| Formula | Space group | System | experiment | Theory | Remark | Result |
|---|---|---|---|---|---|---|
| Mo<sub>3</sub>MnN<sub>2</sub> | Imm2, no. 44 | double counting: following, bands: r2scan, kelvin: 600 | - | r2SCAN+DMFT at 600 K | - | share of the density of states projected onto magnetic ions at the poorer gap edge in dynamical mean-field theory (0 if there is no gap or a wide band sets it) 0.00 % |
| NiGd<sub>3</sub>La<sub>3</sub>Sr<sub>4</sub>Ba<sub>3</sub>Te<sub>12</sub> | P1, no. 1 | - | - | r²SCAN | - | bulk elastic modulus 34 GPa |
| Hf<sub>2</sub>AlO<sub>3</sub> | Amm2, no. 38 | - | - | r²SCAN | - | formation energy -2.9 eV atom⁻¹ |
| PtZr<sub>3</sub>B<sub>3</sub> | C2/m, no. 12 | - | - | r²SCAN | - | V/N 14 Å³/atom |
| NbInTe<sub>3</sub> | P4/nmm, no. 129 | - | - | r2SCAN+rVV10 | the magnetic order is undecided | net spin moment 0.0 μB per atom |
| VAuCl<sub>6</sub> | P-1, no. 2 | - | - | r2SCAN+U+rVV10 | the magnetic order is undecided | maximum local magnetic moment 1.75 Bohr magnetons; J<sub>s</sub> 0.11 T; energetic preference for ferromagnetism over the lowest-lying alternative ordering 0.0 meV per magnetic atom |
| Mg<sub>4</sub>B<sub>3</sub>H<sub>4</sub>O<sub>6</sub>F | P2, no. 3 | - | - | r2SCAN+rVV10 | - | V/N 13 Å³/atom |
| Zr<sub>5</sub>ScO<sub>9</sub>Se<sub>2</sub>F | Pmm2, no. 25 | - | - | r²SCAN | - | formation energy -3.4 eV atom⁻¹ |
| PtZnS<sub>2</sub> | P-4m2, no. 115 | - | - | r2SCAN+rVV10 | - | V/N 19 Å³/atom |
| TaInO | P1, no. 1 | - | - | r²SCAN | - | theoretical density 9.99 g/cm3; cohesive energy 5.82 eV atom⁻¹; DOS at E<sub>F</sub> 0.32 per eV per atom |
| HfZn<sub>2</sub>GeO<sub>6</sub> | Pbca, no. 61 | - | - | r²SCAN | - | net spin moment 0.0 μB per atom |
| Mo<sub>4</sub>CoS<sub>8</sub> | P3m1, no. 156 | - | - | PBEsol | the magnetic order is undecided | net spin moment 0.0 μB per atom |
| Sn<sub>3</sub>AlBa | Pnma, no. 62 | - | - | r²SCAN | - | net spin moment 0.0 μB per atom |
| chalcopyrite lithium gallium ditelluride | - | - | band gap = 2.41 eV | an optimally tuned hybrid with spin-orbit coupling | - | calculated bandgap 2.7 eV |
| OsMg<sub>2</sub>TlO<sub>6</sub> | C2, no. 5 | - | - | HSE06 | - | maximum local magnetic moment 1.35 Bohr magnetons; J<sub>s</sub> 0.00 T; energetic preference for ferromagnetism over the lowest-lying alternative ordering -56 meV per magnetic atom |
| Mo<sub>2</sub>Ti<sub>2</sub>ZrN<sub>5</sub> | R-3m, no. 166 | - | - | r²SCAN | - | net spin moment 0.0 μB per atom |